Computed values

Within HSEsol, Zn substituting for Pt in Pt2Si [I4/mmm] (1 in 16) is found to have a DOS near E_F (about ±0.4 eV) of 0.236 states/eV per atom.
Within HSE06, Ni4Pd [Immm] (remark: doubtful: the cell isn't fully relaxed) is found to have a DOS near E_F (about ±0.4 eV) of 0.303 states/eV per atom, a spin polarisation of the electronic states near the Fermi level of -24.18 % and a maximum local spin moment of 0.968 μB.
The O_N defect in CHf3N3Zr [Pm-3m] (1 out of 12) was studied in MS-B86bl, where its DOS near E_F (about ±0.4 eV) equals 0.270 states/eV per atom.
Within r²SCAN, As2CaCo2 [Cmme] is found to have a DOS near E_F (about ±0.4 eV) of 0.643 states/eV per atom, a spin polarisation of the electronic states near the Fermi level of -6.54 % and a maximum local spin moment of 0.896 μB. In the lab, As2CaCo2 (I4/mmm) shows an ordered moment of 0.37 μB (for Co, 10 K, saturation magnetisation).
Within HSE06, a neutral Cu vacancy (site 4 of 4) in Mg3YCu8 [Cm] (36-atom cell) is found to have a DOS near E_F (about ±0.4 eV) of 0.376 states/eV per atom.
Within TASK, O substituting for P (next to 3 Hf and 3 Ti) in Hf3TiBi2P2 [P3m1] (12.5% O) is found to have a DOS near E_F (about ±0.4 eV) of 0.328 states/eV per atom.
Within r²SCAN, the Mn_Ta defect in TaV2 Laves phase [Fd-3m] (1 out of 8) is found to have a DOS near E_F (about ±0.4 eV) of 1.165 states/eV per atom, a spin polarisation of the electronic states near the Fermi level of -8.42 %, a total magnetic moment per cell of 0.954 μB and a maximum local spin moment of 3.370 μB.
Within r2SCAN+SOC, N substituting for Se (3-fold site) in LaRh6Se8 [R-3] (1 in 16) is found to have a DOS near E_F (about ±0.4 eV) of 0.435 states/eV per atom.
The Au_Pt defect in Al6CuPt [Pmmm] (25% Au doping) was studied in PBEsol (remark: doubtful: the k-mesh, or the interpolation on it, may be too coarse), where its DOS near E_F (about ±0.4 eV) equals 0.359 states/eV per atom.
A neutral Pd interstitial in Ti2PdN [P63/mmc] (32-atom cell) was studied in PBEsol, where its DOS near E_F (about ±0.4 eV) equals 0.722 states/eV per atom.
The Co_Ru defect in FeMgP2Ru [I-4m2] (1 out of 5) was studied in r²SCAN, where its DOS near E_F (about ±0.4 eV) equals 0.470 states/eV per atom.
Within r²SCAN, Ga2MgTi [P4/mmm] is found to have a DOS near E_F (about ±0.4 eV) of 0.387 states/eV per atom.
Pb substituting for Ti in ZrTiTa2Si8 [Pmm2] (1 in 4) was studied in PBEsol, where its DOS near E_F (about ±0.4 eV) equals 0.389 states/eV per atom.
Within PBEsol, BaMn2As2O [P4/mmm] is found to have a DOS near E_F (about ±0.4 eV) of 0.608 states/eV per atom and a maximum local spin moment of 3.039 μB.
The Pd_Zn defect in BiY5Zn2 [I4/mcm] (1 out of 8) was studied in HSE06, where its DOS near E_F (about ±0.4 eV) equals 0.573 states/eV per atom.
A neutral Au-on-Y antisite in Ca2YAu3 [Cmmm] (24-atom cell) was studied in HSE12s, where its DOS near E_F (about ±0.4 eV) equals 0.518 states/eV per atom.
The neutral V_Zr defect in Ge2NiZr [P4/nmm] (supercell of 32 atoms) was studied in BLYP, where its DOS near E_F (about ±0.4 eV) equals 0.622 states/eV per atom.
Within PBEsol, RhPt2CuNi4 [I4/mmm] is found to have a DOS near E_F (about ±0.4 eV) of 1.620 states/eV per atom, a spin polarisation of the electronic states near the Fermi level of -10.64 %, a maximum zone-centre vibrational frequency of the computational cell of 283.6 cm⁻¹, a maximum local spin moment of 0.227 μB and a mixing enthalpy with respect to I4/mmm RhPt2Cu5 and I4/mmm RhPt2Ni5 of -7.127 meV per atom.
Within PBEsol, the Co_Ir defect in IrPdTi6 [Pm-3] (1 out of 4) is found to have a DOS near E_F (about ±0.4 eV) of 1.357 states/eV per atom.
The S_Cl defect in melanothallite (Cl2Cu2O) (25% S doping) was studied in vdW-DF3-opt1, where its DOS near E_F (about ±0.4 eV) equals 0.575 states/eV per atom.
The Sb_P defect in BaO8P2Sc [P-3m1] (1 out of 6) was studied in r²SCAN, where its DOS near E_F (about ±0.4 eV) equals 0.706 states/eV per atom.
Within SOGGA, Sc4PSeS2 [Imma] is found to have a DOS near E_F (about ±0.4 eV) of 0.467 states/eV per atom.
A neutral In vacancy in Mg4In2N [I41/amd] (28-atom cell) was studied in optB88-vdW, where its DOS near E_F (about ±0.4 eV) equals 0.244 states/eV per atom.
Within PBEsol, Ag2In9Pb [Cm] (closely spaced impurity pair) is found to have a DOS near E_F (about ±0.4 eV) of 0.425 states/eV per atom.
Within rMS-RPBEl, Pd2SiY [Pnma] is found to have a DOS near E_F (about ±0.4 eV) of 0.399 states/eV per atom.
Within LDA, the neutral v_Mg defect (site 3 of 3) in FeMg6O8V [P4/mmm] (supercell of 32 atoms) is found to have a DOS near E_F (about ±0.4 eV) of 0.374 states/eV per atom, a spin polarisation of the electronic states near the Fermi level of 4.48 %, a total magnetic moment per cell of 12.11 μB and a maximum local spin moment of 3.539 μB.
The Al_Co defect (site 3 of 4) in Co4Fe6NiPt [P4mm] (25% Al doping) was studied in r²SCAN, where its DOS near E_F (about ±0.4 eV) equals 0.603 states/eV per atom, its spin polarisation of the electronic states near the Fermi level equals -52.67 %, its total magnetic moment per cell equals 23.67 μB and its maximum local spin moment equals 3.236 μB.
Within SOGGA11, the Pb_Mn defect in AgCu2MnSe4 [I-42m] (1 out of 4) is found to have a DOS near E_F (about ±0.4 eV) of 0.680 states/eV per atom, a spin polarisation of the electronic states near the Fermi level of 16.65 %, a total magnetic moment per cell of 7.414 μB and a maximum local spin moment of 3.465 μB.
Within r²SCAN, the neutral V_S defect in CoS2Ti6 [P31m] (supercell of 27 atoms) is found to have a DOS near E_F (about ±0.4 eV) of 0.868 states/eV per atom.
AlGe2Ni9 [P4/mmm] was studied in r2SCAN+rVV10, where its DOS near E_F (about ±0.4 eV) equals 0.597 states/eV per atom, its spin polarisation of the electronic states near the Fermi level equals -32.30 % and its maximum local spin moment equals 0.340 μB.
Hf3Ti4C2N5 [R3m] was studied in TM, where its DOS near E_F (about ±0.4 eV) equals 0.334 states/eV per atom.
Within r²SCAN, 2H-Au is found to have a DOS near E_F (about ±0.4 eV) of 0.298 states/eV per atom.